First-principles data

Q: What does AM05 give for Hf2WAl3 in R-3m, No. 166 (under uniaxial strain of -1.5% in the [0001] direction)?
A: The volume per atom is 17.0 Å^3/atom.

Q: What does PBEsol give for Na4Ba3SrAs4 in P-43m?
A: The birefringence Δn (n_e − n_o) is 0.000.

Q: What does r2SCAN+D4 give for MgZn4Se5 in I-4m2, No. 119?
A: The lowest ω_opt(Γ) (< 0 if imaginary) is 48.84 cm⁻¹, the mean high-frequency relative permittivity is 5.885, the mean long-wavelength refractive index is 2.426 and the birefringence Δn (n_e − n_o) is -0.027.

Task: estimate the r²SCAN result for Ta2WCN2 in Pm, No. 6.
Answer: mass density 14.35 g cm⁻³, nearest-neighbor distance averaged over all atoms 2.076 Å, lattice parameter along the a axis 5.163 Å, b-axis length 2.887 Å, unit-cell edge length c 5.227 Å and lattice parameter β (conventional cell) 119.5 degrees

Q: What does TM give for HfZr2Al in I4/mmm, No. 139?
A: The formation energy from the elements is -0.25 eV/atom.

Task: estimate the PET-OMat-S (machine-learned potential) result for Mo2Ag2Cu in I4mm, No. 107.
Answer: Hill shear modulus 48.04 GPa, Young's modulus (Voigt–Reuss–Hill average) 130.7 GPa, elastic stiffness constant C11 289.7 GPa, elastic stiffness constant C12 96.80 GPa, elastic stiffness constant C13 115.1 GPa and elastic stiffness constant C33 192.5 GPa

Task: estimate the LDA result for Ru7Cu in Fm-3m, No. 225.
Answer: theoretical electronic band gap 0.00 eV

Task: estimate the PBEsol result for BaSrNi2Si2 in P4mm, No. 99 (keeping the BaCaNi2Si2 lattice).
Answer: c-axis resistivity scaling figure of merit (ρ_0λ) 27.30 10⁻¹⁶ Ω m²

Task: estimate the r²SCAN result for Zr3Nb3Ir2 in Pmm2, No. 25.
Answer: formation energy from the elements -0.47 eV/atom

Q: What does r²SCAN give for TaMoN2 in P-6, No. 174?
A: The volume per atom is 11.1 Å^3/atom.

Task: estimate the r²SCAN result for Sn6S2Se3Te in C2/m.
Answer: theoretical electronic band gap 0.00 eV

Task: estimate the PET-MAD-S 1.6 (machine-learned potential) result for Ag2ZnSiO4 in Pc, No. 7 (under uniaxial strain of -1% in the [001] direction).
Answer: volume per atom 13.0 Å^3/atom
When unstrained Ag2ZnSiO4 (Pc) is measured, the volume is 12.98 Å³/atom (diffraction).

Q: What does PBEsol give for MgZn4O5 in I4/mmm, No. 139 ((100) in-plane biaxial strain of +1.5%, no out-of-plane cell relaxation)?
A: The theoretical smallest direct gap is 2.098 eV.
When Zn0.8Mg0.2O (alloy, Fm-3m) is measured, the smallest direct gap is 4.73 eV (film, abstract says band gap).

Task: estimate the HSE06+D3(BJ) result for SbAsS2F2 in Pmn2_1, No. 31 (remark: without LO-TO splitting).
Answer: top zone-centre optical mode 409 cm⁻¹

Q: What does LDA give for CsRbKBi in F-43m, No. 216 (keeping the CsRbKSb lattice)?
A: The theoretical electronic band gap is 0.44 eV.

Q: What does PBEsol give for AgNbMoAl in P4mm, No. 99?
A: The density of states within about 0.2 eV of the Fermi energy is 0.810 states/eV per atom, the ⟨v_F⟩ is 3.172 10⁵ m/s, the Hill shear modulus is 54.15 GPa, the Young's modulus (Voigt–Reuss–Hill average) is 145.2 GPa, the elastic stiffness constant C11 is 202.8 GPa and the elastic stiffness constant C12 is 151.2 GPa.

Q: What does r²SCAN give for LiYPtSn in F-43m, No. 216 (remark: doubtful)?
A: The average electron effective mass is 1.12 mₑ.

Q: What does PET-OMAD-S (machine-learned potential) give for In3BN2P2 in P-4m2, No. 115 ((001) in-plane biaxial strain of +1.5%, no out-of-plane cell relaxation) (remark: without LO-TO splitting)?
A: The top zone-centre optical mode is 618 cm⁻¹.

Q: What does SevenNet-l3i5 (machine-learned potential) give for ScTiAg2 in Pmma (remark: doubtful: it relaxed to a cell whose proportions differ from the given one's by over 8%; without LO-TO splitting)?
A: The top zone-centre optical mode is 203 cm⁻¹.

Task: estimate the MS2 result for TiPdGe in F-43m, No. 216.
Answer: volume per atom 17.1 Å^3/atom
When TiPdGe (P-62m) is measured, the volume is 15.52 Å³/atom (293 K, diffraction).

Q: What does r²SCAN give for PtGa in P6_3/mmc, No. 194 (keeping the PtSn lattice)?
A: The ρ_0λ within the basal plane is 11.60 10⁻¹⁶ Ω m² and the c-axis resistivity scaling figure of merit (ρ_0λ) is 19.39 10⁻¹⁶ Ω m².

Q: What does r2SCAN+SOC give for Ti4CP2N in P-3m1, No. 164?
A: The theoretical electronic band gap is 0.00 eV.

Q: What does PBEsol give for NbW2Mo9 in Immm, No. 71 (+0.75% equibiaxial strain in (010))?
A: The density of states within about 0.4 eV of the Fermi energy is 0.585 states/eV per atom, the ΔE vs. the undeformed cell is 2.356 meV per atom and the mean in-plane stress σ_∥ (positive = tensile) is 3.375 GPa.

Task: estimate the rMS-RPBEl result for InAl3N3Sb in Pm, No. 6 (keeping the InAl3N3As lattice).
Answer: theoretical electronic band gap 0.00 eV

Task: estimate the rev-vdW-DF2 result for Ru2Si3 in I4/mmm, No. 139 (keeping the Ru2Al3 lattice).
Answer: theoretical electronic band gap 0.00 eV
Measurements on unstrained Ru2Si3 (orthorhombic, Pbcn) find a band gap of 1.08 eV (single crystal, from intrinsic conduction, high-temperature resistivity).

Task: estimate the HSE06 result for LaCuGa2Al4 in P4/mmm, No. 123.
Answer: theoretical electronic band gap 0.00 eV

Q: What does PBEsol+D3(BJ) give for Sn7GeAs8Se8 in P2, No. 3 (P = 2 GPa)?
A: The theoretical smallest direct gap is 1.145 eV.

Q: What does PBEsol give for CdSnO3 in P2_1/m, No. 11 (under uniaxial strain of -2.25% in the [010] direction)?
A: The lowest ω_opt(Γ) (< 0 if imaginary) is 51.65 cm⁻¹.

Task: estimate the WC result for CsPb2F5 in I4/mmm, No. 139 (under uniaxial strain of +0.8% in the [100] direction).
Answer: ΔE vs. the undeformed cell 0.230 meV per atom and axial stress under uniaxial loading (tensile positive) 0.525 GPa

Task: estimate the PBEsol result for CsScCdF6 in P312.
Answer: average electron effective mass 0.69 mₑ

Task: estimate the GFN1-xTB (tight binding) result for PbSi6C in P3m1, No. 156.
Answer: lowest ω_opt(Γ) (< 0 if imaginary) 18.11 cm⁻¹

Task: estimate the HSE06+D3(BJ) result for Ge2STe3 in Cm, No. 8 (keeping the Si2STe3 lattice) (remark: doubtful: the gap is so narrow that the bands may be crossed or inverted).
Answer: theoretical smallest direct gap 0.514 eV